At the DFT-LDA level, cubic copper(I) nitride (under +1.8% shear between [001] and [110]) (remark: doubtful: the gap is so narrow that the bands may be crossed or inverted) shows a calculated smallest valence-to-conduction band gap at the same k-point of 0.656 eV. When Cu3N (Pm-3m) is measured, the smallest direct gap is 2.15 eV (film, deposited in pure N2 at 5.0 Pa, Tauc plot).
At the r²SCAN+rVV10 level, BaAl2ZrO6 (P21/c, No. 14) (under an applied pressure of 5 GPa) shows a calculated smallest valence-to-conduction band gap at the same k-point of 4.632 eV.
According to HSE06 hybrid DFT, beta-NaFeO2-type magnesium silicon nitride (+1.6% uniaxial deformation along [001]) has a calculated smallest valence-to-conduction band gap at the same k-point of 5.904 eV, a hole effective mass mh* harmonically averaged over directions of 1.363 m_e, an energy relative to the unstrained structure of 2.544 meV/atom and a σ (uniaxial, tension positive) of 4.914 GPa. As measured, MgSiN2 (Pna21) has a smallest direct gap of 6.35 eV (film, optical transmittance).
According to HSE06 hybrid DFT, In2AsPO6 (R3m) has a calculated smallest valence-to-conduction band gap at the same k-point of 3.779 eV.
According to r²SCAN+D3(BJ), Mg2In2S3Te2 (P-3m1) has a calculated smallest valence-to-conduction band gap at the same k-point of 1.998 eV.
At the HSE06 hybrid DFT level, Mg8SeTe7 (Fmm2) (-0.75% biaxial strain in the (100) plane) shows a calculated smallest valence-to-conduction band gap at the same k-point of 3.167 eV, a hole effective mass mh* harmonically averaged over directions of 0.460 m_e, an energy relative to the unstrained structure of 0.741 meV/atom and an avg. in-plane stress (+ = tension) of -0.477 GPa.
According to DD-r²SCANH, CuNCO (Cm, No. 8) has a calculated smallest valence-to-conduction band gap at the same k-point of 5.350 eV.
At the HSE06 hybrid DFT level, Sn2PtSe6 (C2/m, No. 12) (biaxial ε∥ = -2%, (001) plane) shows a calculated smallest valence-to-conduction band gap at the same k-point of 1.559 eV.
According to B1WC, Sb2Se2Te (R3m, No. 160) has a calculated smallest valence-to-conduction band gap at the same k-point of 0.861 eV.
At the HSE03 level, Cd2InVAs4 (I-4, No. 82) (biaxial ε∥ = +0.75%, (001) plane) (remark: doubtful: the k-points may have missed a band edge, or a crossing of bands) shows a calculated smallest valence-to-conduction band gap at the same k-point of 0.841 eV.
At the r2SCAN meta-GGA level, Ag2GeSiTe4 (Fmm2) (+1% uniaxial strain along [001]) shows a calculated smallest valence-to-conduction band gap at the same k-point of 0.232 eV.
At the DFT (PBEsol) level, wurtz-stannite Ag2CdGeS4 shows a calculated smallest valence-to-conduction band gap at the same k-point of 0.543 eV. In the lab, Ag2CdGeS4 (Pna21) shows a band gap of 2.32 eV (UV/vis/NIR diffuse reflectance).
According to HSE06+D3, IrSF (P3m1) has a calculated smallest valence-to-conduction band gap at the same k-point of 3.254 eV, a shear modulus (VRH average) of 32.48 GPa, a Hill Young's modulus EH of 80.59 GPa, an elastic modulus C11 of 213.0 GPa, an elastic modulus C12 of 59.28 GPa and an elastic modulus C13 of 19.35 GPa.
At the HSE06 hybrid DFT level, Al2Te5 (Cmc21, No. 36) shows a calculated smallest valence-to-conduction band gap at the same k-point of 1.740 eV.
According to HSE06 hybrid DFT, CuCoS2 (P63/mmc, No. 194) has a calculated smallest valence-to-conduction band gap at the same k-point of 2.266 eV.
According to QSGW, titanium orthosilicate (TiSiO4) (I41/a, No. 88) has a calculated smallest valence-to-conduction band gap at the same k-point of 5.290 eV.
According to PBEsol0, InGaMgO4 (R3m, No. 160) (biaxial ε∥ = -1.6%, (0001) plane) has a calculated smallest valence-to-conduction band gap at the same k-point of 4.591 eV.
According to r²SCANh, bismuth oxysulfide (Bi2O2S) (Pnnm, No. 58) (biaxial ε∥ = +0.5%, (100) plane) has a calculated smallest valence-to-conduction band gap at the same k-point of 2.174 eV.
At the r2SCAN meta-GGA level, BaCuBiS3 (P21/m, No. 11) (+0.75% uniaxial deformation along [010]) shows a calculated smallest valence-to-conduction band gap at the same k-point of 1.118 eV.
At the TASK level, ordered Al0.625Ga0.375N (C222, No. 21) shows a calculated smallest valence-to-conduction band gap at the same k-point of 3.889 eV.
At the DFT (PBEsol) level, ordered Sr0.5Ca0.5O2 (C2/m, No. 12) shows a calculated smallest valence-to-conduction band gap at the same k-point of 2.169 eV.
According to HSE06@PBE, YAuO2 (P63/mmc) (+1% biaxial strain in the (0001) plane) has a calculated smallest valence-to-conduction band gap at the same k-point of 3.423 eV.
At the HSE06 hybrid DFT level, ZrFeRhTl (F-43m, No. 216) (remark: doubtful) shows a calculated smallest valence-to-conduction band gap at the same k-point of 0.320 eV.
At the GW (G0W0@HSE06) level, KTlO (C2/m, No. 12) (-1.2% uniaxial deformation along [010]) shows a calculated smallest valence-to-conduction band gap at the same k-point of 3.084 eV.
At the HSE06 hybrid DFT level, Ba2AgSbO6 (I4/m, No. 87) (ε = +2.4% along [001], all other strain components zero) shows a calculated smallest valence-to-conduction band gap at the same k-point of 2.237 eV, an energy relative to the unstrained structure of 3.134 meV/atom and a σ (uniaxial, tension positive) of 2.818 GPa.
According to GFN1-xTB (tight binding), W3ZrS7Te (P3m1, No. 156) has a calculated smallest valence-to-conduction band gap at the same k-point of 0.432 eV.
According to HSE06 hybrid DFT, BaB2O4 (R3c) (-1% uniaxial strain along [0001]) has a calculated smallest valence-to-conduction band gap at the same k-point of 6.723 eV.
At the MS2 level, tetragonal hafnia shows a calculated smallest valence-to-conduction band gap at the same k-point of 5.014 eV. In the lab, HfO2 (phase not stated) shows a smallest direct gap of 5.9 eV.
At the GW (G0W0@r²SCAN) level, ordered Hf0.125Ti0.875O2 (P1, No. 1) (-1% uniaxial deformation along [001]) shows a calculated smallest valence-to-conduction band gap at the same k-point of 3.864 eV.
According to DD-PBE0, LuSbO4 (I41/amd) (on the lattice of LuVO4) has a calculated smallest valence-to-conduction band gap at the same k-point of 5.126 eV.
According to RS-DDH, C6H6S4 (P21, No. 4) has a calculated smallest valence-to-conduction band gap at the same k-point of 3.226 eV.
At the DFT-LDA level, Ba4Zr3TiO12 (P4/mmm) (at 4 GPa) shows a calculated smallest valence-to-conduction band gap at the same k-point of 2.018 eV.